Computed values

| Crystal | Space group | Case | Functional | Result | measured |
|---|---|---|---|---|---|
| Na2PdC2 | No. 164 | - | DFT-r2SCAN | a-axis lattice constant 4.432 Å; lattice parameter c 5.244 Å; ρ_calc 3.284 g cm⁻³; mean nearest-neighbour distance 1.946 Å; shortest bond length from Na to its first coordination sphere 2.609 Å; longest Na–X distance (X = first-shell neighbor) 2.609 Å | a = 4.464 Å (powder diffraction) |
| Mg2SSe | No. 156 | - | DFT-PBE | a-axis lattice constant 4.150 Å; lattice parameter c 6.679 Å; ρ_calc 2.661 g cm⁻³; mean nearest-neighbour distance 2.498 Å; shortest bond length from Se to its first coordination sphere 2.560 Å; longest Se–X distance (X = first-shell neighbor) 2.602 Å | - |
| In2SeS | No. 31 | biaxially strained by -0.8% in the (001) plane | DFT-r2SCAN | a-axis lattice constant 4.018 Å; b-axis length 4.771 Å; lattice parameter c 10.87 Å; ρ_calc 5.429 g cm⁻³; mean nearest-neighbour distance 2.569 Å; shortest bond length from Se to its first coordination sphere 2.643 Å | - |
| Hf4C3N | R-3m | +0.5% biaxial strain in the (0001) plane | DFT-PBE | a-axis lattice constant 3.288 Å; lattice parameter c 31.91 Å; ρ_calc 12.74 g cm⁻³; mean nearest-neighbour distance 2.292 Å; shortest bond length from C to its first coordination sphere 2.267 Å; longest C–X distance (X = first-shell neighbor) 2.358 Å | - |
| FePtNi | No. 156 | - | DFT-PBEsol | a-axis lattice constant 2.640 Å; lattice parameter c 6.247 Å; ρ_calc 13.63 g cm⁻³; mean nearest-neighbour distance 2.510 Å; shortest bond length from Pt to its first coordination sphere 2.639 Å; longest Pt–X distance (X = first-shell neighbor) 2.660 Å | - |
| 8H-silicon carbide | No. 186 | biaxially strained by -0.75% in the (0001) plane | DFT-PBE | a-axis lattice constant 3.077 Å; lattice parameter c 20.31 Å; ρ_calc 3.199 g cm⁻³; mean nearest-neighbour distance 1.888 Å; shortest bond length from C to its first coordination sphere 1.887 Å; longest C–X distance (X = first-shell neighbor) 1.904 Å | unstrained SiC (8H1 (ccch stacking), P63mc): a = 3.079, c = 20.147 Å; unstrained SiC (phase not stated): density 3.2 g/cm³ (fiber) |
| Co2NiSi6 | No. 139 | -2% axial strain in the [110] direction | DFT-PBE | a-axis lattice constant 3.776 Å; lattice parameter c 16.26 Å; ρ_calc 4.946 g cm⁻³; mean nearest-neighbour distance 2.310 Å; shortest bond length from Si to its first coordination sphere 2.297 Å; longest Si–X distance (X = first-shell neighbor) 2.343 Å | - |
| Co3Pt2Ni3 | No. 99 | - | DFT-PBEsol | a-axis lattice constant 3.599 Å; lattice parameter c 7.214 Å; ρ_calc 13.20 g cm⁻³; mean nearest-neighbour distance 2.533 Å | - |
| Ta2NbC3 | No. 12 | Immm configuration | DFT-PBE | a-axis lattice constant 5.481 Å; b-axis length 9.499 Å; lattice parameter c 3.168 Å; ρ_calc 12.11 g cm⁻³; mean nearest-neighbour distance 2.233 Å | - |
| ZrNb3N4 | No. 166 | under 2 GPa | DFT-PBE | a-axis lattice constant 3.154 Å; lattice parameter c 30.70 Å; ρ_calc 8.022 g cm⁻³; mean nearest-neighbour distance 2.216 Å | - |
| Fe2S3O12 | No. 148 | - | DFT-PBEsol | a-axis lattice constant 8.281 Å; lattice parameter c 22.39 Å; ρ_calc 2.996 g cm⁻³; mean nearest-neighbour distance 1.538 Å; shortest bond length from O to its first coordination sphere 1.475 Å; longest O–X distance (X = first-shell neighbor) 1.482 Å | a = 8.236, c = 22.166 Å, density 3.097 g/cm³ |
| Mg2LaNi9 | No. 166 | - | DFT-PBEsol | a-axis lattice constant 4.830 Å; lattice parameter c 23.45 Å; ρ_calc 7.526 g cm⁻³; mean nearest-neighbour distance 2.483 Å | a = 4.924, c = 23.875 Å (single crystal XRD), density 7.11 g/cm³ |